How well do first-principles methods describe K2VO2F3 (Pnma)?

Volume: calculated: r²SCAN+rVV10 14.2 Å³/atom; r2SCAN meta-GGA 14.59 Å³/atom | experiment: 14.84 Å³/atom (diffraction)